Ni2AlB2 [Cmmm] / DFT (PBEsol) / density of states within about 0.2 eV of the Fermi energy 0.242 states/eV per atom / G_VRH 91.46 GPa / E_VRH 239.6 GPa / VRH Poisson's ratio 0.309 / aggregate compressional wave velocity VP 7.394 km/s / shear sound speed (polycrystalline) 3.883 km/s
KCrTeO6 [P312], 5 GPa / hybrid DFT (HSE06) / magnetic moment per atom 0.11 μB per atom
BaZn2Si [Cmcm] / DFT (r2SCAN) / shear sound speed (polycrystalline) 2.400 km/s / θD^el 279.1 K
SrCF [C2/m], (001) in-plane biaxial strain of -4.5% / WC / strain energy per atom 25.33 meV atom⁻¹ / average of the two in-plane principal stresses (tension taken as positive) -5.531 GPa
Co4PtCu [P-6] / DFT-LDA / average volume per atom 11.1 Å^3/atom
In2Al4As5Sb [P3m1], 4 GPa / DFT (PBEsol) / average volume per atom 24.2 Å^3/atom
RuCo4Si5 [Cmmm] / vdW-DF2 / calculated energy band gap 0.00 eV
beta-Zr [Im-3m] / DFT (PBEsol) / average volume per atom 21.7 Å^3/atom; vs experiment: volume 23.72 Å³/atom (diffraction)